PBE+U gives orthorhombic CdNiVO4 [Cmcm] a magnetic moment of 0.14 μB per atom.
r2SCAN gives Ba3NiSi2O8 [C2/c] a magnetic moment of 0.14 μB per atom.
PBE gives hexagonal NaCl [P63/mmc] (remark: without LO-TO splitting) a highest zone-center phonon of 182 cm⁻¹. As measured, NaCl (Fm-3m) has a highest zone-centre phonon of 164 cm⁻¹ (film, far-infrared transmission).
HSE06@PBE gives cubic In6PtGe2O9 [Fm-3m] (+1.5% biaxial strain in the (001) plane, other dimensions held) a calculated band gap of 2.06 eV.
PET-OMat-S (machine-learned potential) gives cubic AuZn [Fd-3m] a lowest optical phonon at the zone centre (negative if imaginary) of 88.34 cm⁻¹.
LDA+U predicts that a two-dimensional crystal of SbVC2 (remark: doubtful) has an ionization energy of 6.25 eV.
r2SCAN+D3(BJ) predicts that orthorhombic AlBN2 [Imm2] (+0.8% uniaxial strain along [010]) has a longest distance from N to its first shell of neighbours of 1.851 Å.
rev-vdW-DF2 predicts that antifluorite K2PtCl6 has a volume of 25.6 Å³ per atom. As measured, K2PtCl6 (Fm-3m) has a volume of 25.28 Å³/atom (120 K, diffraction).